## rhombohedral TaHfSi2 (space group #166)
MACE-MPA-0 (machine-learned potential) results
remark: without LO-TO splitting
highest optical phonon frequency at Γ: 342 cm⁻¹

## cubic perovskite strontium titanium oxide, -0.75% equibiaxial strain in (111)
PBEsol results
remark: without LO-TO splitting
highest optical phonon frequency at Γ: 552 cm⁻¹
expt.: unstrained SrTiO3 (cubic perovskite, Pm-3m): highest zone-centre phonon 546 cm⁻¹ (earlier experimental reports)

## beta-LiPb
PBE results
remark: without LO-TO splitting
highest optical phonon frequency at Γ: 242 cm⁻¹

## tetragonal Hg5Se2Te3 (space group #119)
AM05+U results
remark: without LO-TO splitting
highest optical phonon frequency at Γ: 150 cm⁻¹

## cubic Mo6PtAl (space group #200)
PBEsol results
remark: without LO-TO splitting
highest optical phonon frequency at Γ: 337 cm⁻¹

## HfSnGe2O8 (space group Cmm2), +2.25% biaxial strain in the (001) plane
PBEsol results
remark: without LO-TO splitting
highest optical phonon frequency at Γ: 762 cm⁻¹

## rhombohedral CaHgBr3 (space group #161)
PET-MAD-S 1.6 (machine-learned potential) results
remark: without LO-TO splitting
highest optical phonon frequency at Γ: 179 cm⁻¹

## tetragonal SnSiO4 (space group #82)
PBE results
remark: without LO-TO splitting
highest optical phonon frequency at Γ: 920 cm⁻¹

## tetragonal IrNiGeSi (space group #99)
SevenNet-0 (machine-learned potential) results
remark: without LO-TO splitting
highest optical phonon frequency at Γ: 264 cm⁻¹

## tetragonal LaLuSc2O6 (space group #123)
SevenNet-0 (machine-learned potential) results
remark: without LO-TO splitting
highest optical phonon frequency at Γ: 781 cm⁻¹

## trigonal GaAlN2 (space group #156)
PET-MAD-S 1.6+D3(BJ) (machine-learned potential) results
remark: without LO-TO splitting
highest optical phonon frequency at Γ: 720 cm⁻¹

## tetragonal NaSnHBr2 (space group #123)
PET-MAD-S 1.6 (machine-learned potential) results
remark: without LO-TO splitting
highest optical phonon frequency at Γ: 235 cm⁻¹

## GaSe, sheet, +1.5% uniaxial strain in its plane, at right angles to a shortest lattice vector
r²SCAN+D3(BJ)-ATM results
remark: without LO-TO splitting
highest optical phonon frequency at Γ: 308 cm⁻¹

## cubic tantalum monocarbide, at 10 GPa
r2SCAN results
remark: without LO-TO splitting
highest optical phonon frequency at Γ: 555 cm⁻¹

## hexagonal Li4CuAsF3 (space group #191)
PET-MAD-S 1.6 (machine-learned potential) results
remark: without LO-TO splitting
highest optical phonon frequency at Γ: 626 cm⁻¹

## CuAu-ordered copper indium selenide
SevenNet-l3i5 (machine-learned potential) results
remark: without LO-TO splitting
highest optical phonon frequency at Γ: 196 cm⁻¹
expt.: CuInSe2 (I-42d): highest zone-centre phonon 212 cm⁻¹ (unpolarised far-infrared reflectivity)